When In3Al3P2Sb4 (P3m1) is calculated with PET-MAD-S 1.6 (machine-learned potential), the G_H is 25.59 GPa, the E_VRH is 65.98 GPa, the elastic constant C11 is 90.78 GPa, the elastic constant C12 is 34.34 GPa, the elastic constant C13 is 29.61 GPa and the elastic constant C33 is 101.5 GPa.
We ran optB88-vdW on Mn (Im-3m) (remark: not the ground state) and found that its DOS within ~0.2 eV of E_F is 2.085 states/eV per atom, its mean carrier speed at the Fermi energy is 2.791 10⁵ m/s, its spin polarisation near the Fermi level is 39.76 %, its G_H is 42.45 GPa, its E_VRH is 120.2 GPa and its elastic constant C11 is 241.9 GPa. In the lab, Mn (I-43m) shows a shear modulus of 76.49 GPa. In the lab, Mn (α, complex cubic, I-43m) shows a Young's modulus of 200 GPa.
We ran DFT (r2SCAN) on Sn2VHfS8 (C2/m) (in the unit cell of TiVSn2S8) and found that its DOS within ~0.4 eV of E_F is 0.258 states/eV per atom, its spin polarisation near the Fermi level is 64.30 % and its maximum local spin moment is 1.089 μ_B.
When NbKH3 (Pm-3m) ((111) in-plane biaxial strain of -1%) is calculated with DFT-PBEsol (remark: without LO-TO splitting), the highest Γ-point phonon frequency is 1473 cm^-1.
We ran PET-OMat-S (machine-learned potential) on Co6TiGe3Si3 (P6mm) and found that its elastic constant C44 is 96.43 GPa.
We ran DFT-PBE on CrGeTe2 (Pnnm) (+1.6% biaxial strain in the (001) plane) and found that its cell parameter a is 6.908 Å, its lattice parameter b is 7.431 Å, its lattice parameter c is 4.039 Å, its ρ is 6.085 g/cm3, its average nearest-neighbor distance ⟨d_NN⟩ is 2.876 Å and its d_min(Ge–first shell) is 2.960 Å.
We ran DFT-PBE on Al3InAs3Sb (Ima2) (remark: doubtful: it includes the strain energy of another functional's geometry) and found that its E_form is -0.32 eV/atom.
We ran DFT-PBEsol on RuNi (R-3m) ((0001) in-plane biaxial strain of +2.4%) and found that its atomic volume is 12.5 Å³/atom.
When 6H-ZnS (P63mc) (started as P63mc (form 2)) is calculated with DFT-PBE, the computed minimum direct band gap is 2.035 eV. Experimentally, ZnS (P63mc) has a band gap of 3.84 eV (6H).
When HgMoTa2 (Fm-3m) (under 12 GPa) is calculated with DFT (r2SCAN) (remark: doubtful), the DOS at E_F is 0.170 states/eV per atom and the mean carrier speed at the Fermi energy is 2.401 10⁵ m/s.
When GaAuSi (F-43m) is calculated with DFT-PBE, the atomic volume is 19.1 Å³/atom.
When ZnMgTe2 (P3m1) is calculated with DFT-PBE (remark: doubtful: it includes the strain energy of another functional's geometry), the E_form is -0.65 eV/atom.
We ran vdW-DF-cx on Fe8Co7Ni (P4/mmm) (remark: doubtful: it includes the strain energy of another functional's geometry) and found that its E_form is -0.01 eV/atom.
When Al2Mg2Sr (Cm) is calculated with DFT-PBEsol, the DOS within ~0.2 eV of E_F is 0.420 states/eV per atom.
We ran PBEsol+D3(BJ) on Ca2Cl3Br (P-6m2) and found that its computed minimum direct band gap is 4.172 eV.
When MgO ((001) in-plane biaxial strain of +2%) is calculated with HSE06@PBE, the computed energy gap is 6.19 eV. Experimentally, unstrained MgO (Fm-3m) has a band gap of 7.8 eV.